Computed values

Compound  Space group  System  Method  Remark  Result  measured
NiAs-type RhTe  -  point defect Rh<sub>Te</sub><sup>0</sup>, 32-atom cell, Rh-rich  PET-MAD-S 1.6 (machine-learned potential)  -  defect formation enthalpy ΔH<sub>f</sub> 1.68 eV  -
RbBr  -  (001) film, about 10 Å thick  HSE06 hybrid DFT  -  electron affinity (EA) 1.27 eV  -
Pt4S4TeSe3  -  Ga substituting for Pt (next to 3 S and 3 Se) in a sheet, 8.33% Ga  HSE03  doubtful: the cells may be in different spin or electronic states, so their differences needn't come from the stated change  ionisation energy 6.58 eV  -
BiIn<sub>2</sub>  P6<sub>3</sub>/mmc  (10-10)-oriented surface, 9.5 Å film  DFT-LDA  doubtful  electronic DOS in a window of about ±0.2 eV centered on the Fermi energy 0.555 states/eV per atom  -
AsIn<sub>5</sub>P<sub>4</sub>  R3m  -  PET-OMat-S (machine-learned potential)  -  elastic modulus C<sub>44</sub> 26.17 GPa  -
beta-I<sub>2</sub>Pt  -  (010)-oriented surface, 12.8 Å film  HSE06@PBE  -  computed E<sub>g</sub> (direct) 1.099 eV  -
MoN<sub>2</sub>Ta  P3m1  -  SCAN  -  electronic DOS in a window of about ±0.4 eV centered on the Fermi energy 0.309 states/eV per atom  -
CoNiCu2Al6  P3m1  -  DFT-LDA  -  electronic DOS in a window of about ±0.4 eV centered on the Fermi energy 0.236 states/eV per atom  -
C<sub>6</sub>Si<sub>5</sub>Ta  P3m1  point defect N<sub>C</sub> (site 3 of 6), 1 in 24  GGA-PBE  -  a 3.128 Å; unit cell dimension c 15.72 Å; ⟨d<sub>NN</sub>⟩ (dopant site, 4-fold coordination) 1.945 Å; relative change in volume per atom -0.377 %  -
Ru2Ir  -  (0001) film, about 13 Å thick ({111} on the underlying cubic axes), with Ag for the outermost Ru  PW91  -  electronic DOS in a window of about ±0.2 eV centered on the Fermi energy 0.758 states/eV per atom  -
CaAlAs  P3m1  neutral As vacancy, 27-atom cell, from the pure elements  GGA-PBEsol  -  defect formation enthalpy ΔH<sub>f</sub> 2.30 eV  -
MgHgS2  R3m  Li substituting for Mg, 1 in 7  DFT-LDA  -  a 4.029 Å; unit cell dimension c 19.64 Å; ⟨d<sub>NN</sub>⟩ (dopant site, 4-fold coordination) 2.379 Å; relative change in volume per atom -1.313 %  -
GeN<sub>4</sub>Si<sub>2</sub>  P2<sub>1</sub>/m  (010)-oriented surface, 5.9 Å film  PBE+D3(BJ)  -  ionisation energy 6.33 eV  -
wurtzite ZnO  P63mc  (10-10) surface, 5.7 Å film  PBE0@PBE  -  computed E<sub>g</sub> (direct) 3.709 eV  bulk ZnO (P63mc): band gap 3.4 eV
GeP<sub>4</sub>SiZn<sub>2</sub>  I-4  -  PBE0  -  computed band-gap energy 2.52 eV  -
2H-MoTe2  P63/mmc  sheet, 1 layer  vdW-DF-cx  -  computed E<sub>g</sub> (direct) 1.099 eV  bulk MoTe2 (P63/mmc): smallest direct gap 1.06 eV (spectroscopic ellipsometry)
MgAl2SiO6  P-3m1  -  DFT-LDA  -  computed largest gap near E<sub>F</sub> 1.435 eV; computed energy separation between the highest filled and lowest empty states 1.435 eV  -
delta-GaSe  P63mc  sheet, 2 layers  r²SCAN+D4  -  ionisation energy 5.74 eV  GaSe (P-6m2): ionisation energy 5.4 eV (ultraviolet photoemission in ultrahigh vacuum)
C54-Si<sub>2</sub>Ti  -  (001)-oriented surface, 6.4 Å film  AM05  -  work function Φ 3.57 eV  Si2Ti (Fddd): work function 4.1 eV
CsKSe  F-43m  -  WC  -  computed band-gap energy 1.96 eV  -
YSc2Al2N5  C2/m  (100) surface, 18.4 Å film  PET-MAD-S 1.6+D3(BJ) (machine-learned potential)  -  surface energy per unit area 3.47 J/m2  -
Se<sub>4</sub>Y<sub>2</sub>Zn spinel  -  -  GGA-PBE  -  compression modulus 55 GPa  -
Ga<sub>2</sub>SSe  P3m1  two-dimensional (2D) nanosheet, 2 layers  HSE06@PBE  -  computed E<sub>g</sub> (direct) 2.503 eV  -
In<sub>6</sub>O<sub>12</sub>W  R-3  -  GGA-PBEsol  -  atomic volume 12.4 Å³ per atom  volume 12.19 Å³/atom (diffraction)
tetragonal AlGaIn2N4  I-4, no. 82  neutral missing indium atom (VIn) (site 1 of 2), 32-atom supercell  GGA-PBEsol  -  total magnetic moment per cell 0.998 μ_B; maximum local spin moment 0.164 μ_B  -
Fe  Fm-3m  (111)-oriented surface, 9.8 Å film  WC  doubtful  work function Φ 5.28 eV  Fe (Im-3m): work function 4.81 eV ((111) face)
ClNi<sub>3</sub>PSn<sub>2</sub>  R3m  -  GGA-PBE  -  electronic DOS in a window of about ±0.4 eV centered on the Fermi energy 0.488 states/eV per atom  -
BaMg<sub>2</sub>P<sub>2</sub>  P-3m1  (11-20)-oriented surface, 11.0 Å film  PBE0@PBE  -  electron affinity (EA) 2.20 eV  -
AlN<sub>4</sub>Sc<sub>3</sub>  R-3m  point defect V<sub>Sc</sub><sup>0</sup> (site 1 of 2), 32-atom cell  r²SCAN+D3(BJ)-ATM  doubtful: the moment doesn't fit the electron count, so bands are partly filled on this k-mesh  total magnetic moment per cell 2.017 μ_B; maximum local spin moment 0.251 μ_B  -
BiCa<sub>4</sub>OSb  I4mm  -  GGA-PBEsol  -  atomic volume 25.3 Å³ per atom  -
Cl<sub>6</sub>Mg<sub>2</sub>Zn  C2/m  -  PBE+D3(BJ)  -  average electron effective mass 0.52 m_0  -
MgO<sub>2</sub>Zn  R-3m  (11-20)-oriented surface, 9.1 Å film  GGA-PBE  -  mean distance to the closest neighbouring atom 2.053 Å; separation of the film's two opposite outermost atomic planes 7.521 Å; minimum distance between any two atoms 2.000 Å  -